Benchmark for CeV2O6(IO3) (Pbcm)

Volume
- calculated, r²SCAN: 14.18 Å³/atom
- measured: 14.28 Å³/atom (100 K, diffraction)